DFT (LDA) run on CuPt-ordered GaP0.5As0.5, at 1 GPa finished: minimum optical phonon frequency ω_min at the Γ point (imaginary modes negative) = 68.19 cm-1
DFT-r2SCAN run on TaWCoAl6 (#3) finished: a = 4.779 Å, lattice parameter b = 6.682 Å, lattice constant c = 4.812 Å, density = 7.255 g/cc, mean nearest-neighbour (NN) spacing = 2.552 Å, interaxial angle β in the conventional cell = 119.3 °
DFT-r2SCAN run on NbAs2 (#12), -3% biaxial strain parallel to (100), zero out-of-plane strain finished: E(ε) − E(0) = 34.82 meV per atom, average in-plane stress (tensile positive) = -10.70 GPa
HSE12s run on Ba2Pt2Pd2As3 (#119) finished: near-Fermi-level density of states (DOS, window half-width ≈ 0.2 eV) = 0.302 states/eV per atom
MS-B86bl run on Ru7Rh2Ni (P3m1), -1.5% biaxial strain in the (0001) plane finished: near-Fermi-level density of states (DOS, window half-width ≈ 0.2 eV) = 0.912 states/eV per atom
DFT (LDA) run on MoSeTe (Cm) finished: directional harmonic mean hole mass ⟨1/mh*⟩⁻¹ = 1.081 m0
vdW-DF-cx run on MoInOF2 (#123) finished: near-Fermi-level density of states (DOS, window half-width ≈ 0.2 eV) = 0.556 states/eV per atom
vdW-DF-cx run on Al2B3As3Sb2 (#44) finished: calculated energy gap = 0.0 eV
DFT-PBEsol run on InAuAs2 (#12) finished: V/N = 22 Å³ per atom
DFT-r2SCAN run on Ru2PdNiSiGe3 (#1), P1-ordered, unlike-pair fraction 50% finished: density = 8.822 g/cc, mean nearest-neighbour (NN) spacing = 2.420 Å, a = 6.345 Å, lattice parameter b = 6.484 Å, lattice constant c = 7.168 Å
MACE-MPA-0+D3(BJ) (machine-learned potential) run on In2Al2P3Sb (Cm) finished: Hill shear modulus = 30.23 GPa, aggregate Young's modulus Y (VRH) = 80.24 GPa, νH = 0.327, HV (empirical estimate) = 4.565 GPa, vL (polycrystal) = 5.277 km/s, transverse elastic wave velocity in the polycrystal = 2.674 km/s
DFT-HSE06 run on ordered PbSe0.5Te0.5 (#156) finished: calculated lowest direct band-gap energy E_dir = 1.482 eV, elastic modulus C11 = 41.32 GPa, elastic modulus C12 = 45.16 GPa, elastic modulus C13 = 10.05 GPa, elastic modulus C33 = 51.41 GPa, elastic modulus C44 = 9.21 GPa [measured: PbSe0.5Te0.5 (alloy, Fm-3m): band gap = 0.3 eV (300 K, optical gap)]